Calculated properties

formula & functional & V/N [Å^3/atom] & expt. \\
\hline
aluminum arsenide & PW91 & 24 & volume 22.67 Å³/atom (diffraction) \\